Simulation summary

Na2ZrAs2 (space group #164) was studied in DFT (PBEsol), where its volume equals 22.7 Å³/atom. Within DFT (PBEsol), ZrPdLi (space group #42) is found to have a volume of 16.6 Å³/atom. BeZnTe2 (space group P3m1) was studied in DFT (PBEsol), where its volume equals 25.0 Å³/atom. Within r2SCAN meta-GGA, Nb4AlSiN2 (space group #187) is found to have a volume of 13.7 Å³/atom. Within revTPSS, VNi (space group #123) is found to have a volume of 11.4 Å³/atom. Within PBEsol+SOC, D022 TaAl3 (space group I4/mmm) is found to have a volume of 15.6 Å³/atom. Experimentally, it has a volume of 15.75 Å³/atom (293 K, diffraction). Co2ZnGe2 (space group #164) was studied in TM, where its volume equals 13.0 Å³/atom. Ga4P3Bi (space group R3m) was studied in r2SCAN meta-GGA, where its volume equals 22.9 Å³/atom. MgInAlTe4 (space group I-4) (+2% uniaxial strain along [100]) was studied in PBEsol+D3, where its volume equals 31.9 Å³/atom. RuCd2 (space group #123) was studied in rSCAN, where its volume equals 21.3 Å³/atom. ordered InP0.8Sb0.2 (space group #8) (+2% uniaxial strain along [100]) was studied in r2SCAN meta-GGA, where its volume equals 27.7 Å³/atom. AgAuCl4 (space group C2/c) (-1% biaxial strain in the (001) plane) was studied in PET-OMAD-S+D3(BJ) (machine-learned potential), where its volume equals 22.0 Å³/atom. When unstrained AgAuCl4 (C2/c) is measured, the volume is 24.88 Å³/atom (diffraction). Within DFT (PBEsol), CuNb2S5O (space group #1) (+3% uniaxial strain along [010]) is found to have a volume of 20.8 Å³/atom. Within r²SCAN+rVV10, In3RhGa2 (space group #71) is found to have a volume of 19.7 Å³/atom. HfWO4 (space group Cmmm) was studied in DFT (PBEsol), where its volume equals 11.9 Å³/atom. Within DFT (PBEsol), Ga5N2AsSb2 (space group Cm) is found to have a volume of 19.2 Å³/atom. Within PET-MAD-S 1.6 (machine-learned potential), Ni2B (space group I4/mcm) is found to have a volume of 8.6 Å³/atom. When Ni2B (I4/mcm) is measured, the volume is 8.82 Å³/atom (diffraction). Within r²SCAN+D3(BJ), ordered Hf0.5Zr0.5S2 (space group #164) is found to have a volume of 22.4 Å³/atom. Within HISS, CaAgBi (space group #186) is found to have a volume of 26.8 Å³/atom. Within HSE06 hybrid DFT, BiTlF6 (space group #148) is found to have a volume of 21.2 Å³/atom. HgP2 (space group #194) was studied in r²SCAN+D3(BJ), where its volume equals 22.5 Å³/atom. Within DFT (PBEsol), Cd2Pb2S3Te (space group #160) is found to have a volume of 31.8 Å³/atom. Within DFT (PBEsol), Ni2Si3 (space group #194) is found to have a volume of 12.8 Å³/atom. Within r2SCAN meta-GGA, wurtzite beryllium telluride (+2.4% biaxial strain in the (0001) plane) is found to have a volume of 23.6 Å³/atom.